compound & space group & system & experiment & method & net magnetic moment μ [Bohr magnetons per atom] \\
\hline
Fe2Pd3Ni3 & Pm & +0.75% biaxial strain in the (001) plane & - & LAK & 1.2 \\
cubic Ni-Fe compound NiFe & Pm3̄m & - & Fe0.5Ni0.5 (alloy, Fm-3m): saturation moment per atom = 1.65 μB (magnetisation) & DFT-r2SCAN & 1.9 \\
RuRhCo & Pmm2 & - & - & DFT-r2SCAN & 0.9 \\
Ba2MnO3 & P-3m1 & - & - & LDA+U & 0.8 \\